Simulation summary

Ba2PCl (R-3m), +1.5% uniaxial strain along [1-100]; PET-OMat-S (machine-learned potential); mean atomic volume 36.6 Å3/atom [expt.: unstrained Ba2PCl (R-3m): volume = 35.15 Å³/atom (diffraction)]
hexagonal B4N3Sb (No. 187); RPBE+D3; mean atomic volume 13.2 Å3/atom